At the MS2 level, ZrGeSi₂O₈ (space group C2/m, #12) (at 4 GPa) shows a volume of 9.3 Å³/atom.
According to PET-MAD-S 1.6 (machine-learned potential), CsPbCl₃ (cesium lead chloride) (space group I4/mcm, #140) has a volume of 35.6 Å³/atom. Experimentally, CsPbCl3 (Pm-3m) has a volume of 35.22 Å³/atom (diffraction).
According to PET-OMAD-S (machine-learned potential), Ag3Cu3Sn2 (space group Pm) (-1.5% uniaxial strain along [010]) has a volume of 16.0 Å³/atom.
At the PET-MAD-S 1.6 (machine-learned potential) level, polar orthorhombic ZrO₂ (-1% biaxial strain in the (001) plane) shows a volume of 11.2 Å³/atom. In the lab, unstrained ZrO2 (Pca21) shows a volume of 11.28 Å³/atom (diffraction).
According to PBEsol, wurtzite SiC has a volume of 10.3 Å³/atom. In experiments on it, the volume is 10.34 Å³/atom (diffraction).
According to PBEsol, Cu3S2Se (space group P-6m2) (+1.2% uniaxial strain along [0001]) has a volume of 17.3 Å³/atom.
According to PET-OMat-S (machine-learned potential), Pb₂BiSbS₆ (space group C2/m, #12) has a volume of 26.5 Å³/atom.
At the MACE-MPA-0+D3(BJ) (machine-learned potential) level, Ba2Zr6BCl17 (space group I4/m) (at 1.5 GPa) shows a volume of 23.9 Å³/atom. Experimentally, Ba2Zr6BCl17 (I4/m) at ambient pressure has a volume of 25.01 Å³/atom (diffraction).
According to PET-MAD-S 1.6 (machine-learned potential), WO3 (space group P4/nmm) has a volume of 13.9 Å³/atom. In experiments on WO3 (P4/nmm), the volume is 13.83 Å³/atom (diffraction).
At the vdW-DF-cx level, Bi₂Se (bismuth selenide) (space group P3̄m1, #164) shows a volume of 31.2 Å³/atom.
At the PBE level, Si₂CSn (space group Pmm2, #25) (at 5 GPa) shows a volume of 17.0 Å³/atom.
According to MACE-MPA-0 (machine-learned potential), Ta2W3N5 (space group Cm) (+3% biaxial strain in the (010) plane) has a volume of 10.7 Å³/atom.
At the PBE+rVV10L level, SiGe (space group Ama2) shows a volume of 21.7 Å³/atom.
At the LDA level, SnO2 (space group P6222) shows a volume of 22.2 Å³/atom. Experimentally, SnO2 (P42/mnm) has a volume of 11.92 Å³/atom (diffraction).
According to PET-MAD-S 1.6 (machine-learned potential), intermetallic TiTaAl₂ (space group P3m1, #156) has a volume of 16.8 Å³/atom.
According to PBEsol, YBaCuFeO₅ (space group P4mm, #99) has a volume of 12.5 Å³/atom.
At the PBEsol level, CdIn₂GeO₆ (space group P6̄m2, #187) (at 2.5 GPa) shows a volume of 12.7 Å³/atom.
According to PBEsol, Co9S8 (space group Fm-3m) (-1% uniaxial strain along [001]) has a volume of 13.1 Å³/atom. In experiments on unstrained Co9S8 (Fm-3m), the volume is 14.39 Å³/atom (diffraction).
At the PET-OMat-S (machine-learned potential) level, In₂GaAlAs₃P (space group Cm, #8) shows a volume of 25.7 Å³/atom.
According to PBE, A15 Nb₃Pt (at 8 GPa) has a volume of 16.8 Å³/atom. Experimentally, Nb3Pt (Pm-3n) at ambient pressure has a volume of 17.16 Å³/atom (diffraction).
According to MACE-MPA-0 (machine-learned potential), CsCl-type RbCl (-2.4% biaxial strain in the (110) plane) has a volume of 30.7 Å³/atom. As measured, unstrained RbCl (Fm-3m) has a volume of 35.63 Å³/atom (diffraction).
At the r²SCAN level, intermetallic CaSr₄ (space group R3̄m, #166) shows a volume of 54.0 Å³/atom.
At the PET-OMAD-S (machine-learned potential) level, Au₂ZnSiS₄ (space group I4̄2m, #121) shows a volume of 20.0 Å³/atom.
At the PET-OMat-S (machine-learned potential) level, ZrTi₄N₅ (zirconium titanium nitride) (space group C2/m, #12) shows a volume of 10.2 Å³/atom.